{"formula": "gallium aluminum antimonide GaAl2Sb3", "sg": "I-4m2", "case": "P = 0.5 GPa", "xc": "PET-OMat-S (machine-learned potential)", "volume per atom [Å³ per atom]": 30}
{"formula": "Rh3AsP", "sg": "I2_12_12_1", "xc": "HISS", "volume per atom [Å³ per atom]": 14}
{"formula": "Au3Cu", "sg": "I4/mmm", "case": "+2.4% biaxial strain in the (100) plane", "xc": "vdW-DF3-opt2", "volume per atom [Å³ per atom]": 16, "experiment": "unstrained Au3Cu (Pm-3m): volume = 15.76 Å³/atom (diffraction)"}
{"formula": "titanium hafnium tantalum selenide TiHfTaSe6", "sg": "P3m1", "xc": "r2SCAN+rVV10", "volume per atom [Å³ per atom]": 23}
{"formula": "Ti-Ru-Ir-Al compound Ti2Ru3IrAl2", "sg": "P4/mmm", "xc": "r2SCAN+SOC", "volume per atom [Å³ per atom]": 14}
{"formula": "MoWTi2Si2Ge6", "sg": "C2", "xc": "rev-vdW-DF2", "volume per atom [Å³ per atom]": 15}
{"formula": "hafnium titanium telluride Hf2TiTe6", "sg": "P-3m1", "xc": "rVV10", "volume per atom [Å³ per atom]": 30}
{"formula": "MgCN2", "sg": "P63/mmc", "case": "at 3 GPa", "xc": "DFT-r2SCAN", "volume per atom [Å³ per atom]": 10}
{"formula": "Cu2InGaSe3S", "sg": "Cm", "xc": "DFT-r2SCAN", "volume per atom [Å³ per atom]": 22}
{"formula": "VCr3", "sg": "Immm", "xc": "TM", "volume per atom [Å³ per atom]": 12}
{"formula": "Sc2SnSiO7", "sg": "Cm", "xc": "DFT-r2SCAN", "volume per atom [Å³ per atom]": 13}
{"formula": "Ag-In compound Ag5In", "sg": "P-6m2", "xc": "DFT-r2SCAN", "volume per atom [Å³ per atom]": 18}
{"formula": "PtNiCu2", "sg": "P4/mmm", "xc": "DFT-PBEsol", "volume per atom [Å³ per atom]": 12}
{"formula": "Ba5Ta4O15", "sg": "P-3m1", "case": "-0.8% uniaxial strain along [1-100]", "xc": "DFT-HSE06", "volume per atom [Å³ per atom]": 14, "experiment": "unstrained Ba5Ta4O15 (P-3m1): volume = 14.29 Å³/atom (298 K, diffraction)"}
{"formula": "rubidium tantalum fluoride RbTaF3", "sg": "Pm-3m", "case": "ε_biax = -1.5% in the (001) plane", "xc": "PET-OMAD-S (machine-learned potential)", "volume per atom [Å³ per atom]": 15}
{"formula": "monteponite (CdO)", "xc": "optB88-vdW", "volume per atom [Å³ per atom]": 13, "experiment": "volume = 12.95 Å³/atom (diffraction)"}
{"formula": "BaPtInSn2", "sg": "Imm2", "xc": "r2SCAN+D3(BJ)+SOC", "volume per atom [Å³ per atom]": 27}
{"formula": "MgZn5S3Se3", "sg": "P3m1", "case": "+2.4% biaxial strain in the (0001) plane", "xc": "DFT-PBEsol", "volume per atom [Å³ per atom]": 22}
{"formula": "NaMgAsO4", "sg": "I-4", "xc": "MACE-MPA-0 (machine-learned potential)", "volume per atom [Å³ per atom]": 16}
{"formula": "titanium aluminum nitride Ti2AlN", "sg": "R3m", "xc": "rSCAN", "volume per atom [Å³ per atom]": 13}
{"formula": "scandium cobalt aluminum germanide Sc3CoAl3Ge2", "sg": "P-62m", "case": "ε_biax = +1.5% in the (10-10) plane", "xc": "SevenNet-l3i5 (machine-learned potential)", "volume per atom [Å³ per atom]": 17}
{"formula": "As4Se3SBr4", "sg": "Cm", "xc": "r2SCAN+D3(BJ)", "volume per atom [Å³ per atom]": 26}
{"formula": "B2 AuMg", "case": "ε_biax = +0.75% in the (001) plane", "xc": "WC", "volume per atom [Å³ per atom]": 18, "experiment": "unstrained AuMg (Pm-3m): volume = 17.48 Å³/atom (diffraction)"}
{"formula": "Mg2Zn3S4Se", "sg": "I-4m2", "xc": "DFT-PBEsol", "volume per atom [Å³ per atom]": 21}
{"formula": "TiSn3S3Se5", "sg": "P3m1", "xc": "DFT (LDA)", "volume per atom [Å³ per atom]": 23}
{"formula": "ScInAlN3", "sg": "P3m1", "case": "-1% biaxial strain in the (0001) plane", "xc": "OFR2", "volume per atom [Å³ per atom]": 11}
{"formula": "ordered Mg0.25Zn0.75S", "sg": "Pm", "xc": "MACE-MPA-0 (machine-learned potential)", "volume per atom [Å³ per atom]": 21}
{"formula": "CsCl-type RhIn", "sg": "Pm-3m", "case": "ε_biax = +0.8% in the (110) plane", "xc": "DFT (LDA)", "volume per atom [Å³ per atom]": 16, "experiment": "unstrained RhIn (Pm-3m): volume = 16.32 Å³/atom (diffraction)"}
{"formula": "lithium oxide LiO", "sg": "P-6m2", "case": "P = 12 GPa", "xc": "DFT-r2SCAN", "volume per atom [Å³ per atom]": 7, "experiment": "LiO (P63/mmc) at ambient pressure: volume = 8.37 Å³/atom (diffraction)"}
{"formula": "ordered Sn1.5Ge0.5C", "sg": "Cm", "xc": "DFT-r2SCAN", "volume per atom [Å³ per atom]": 20}
{"formula": "Pd-Al compound Pd3Al", "sg": "Pm-3m", "xc": "SCAN", "volume per atom [Å³ per atom]": 14}
{"formula": "Hf2MoCN2", "sg": "Imm2", "xc": "SevenNet-l3i5 (machine-learned potential)", "volume per atom [Å³ per atom]": 12}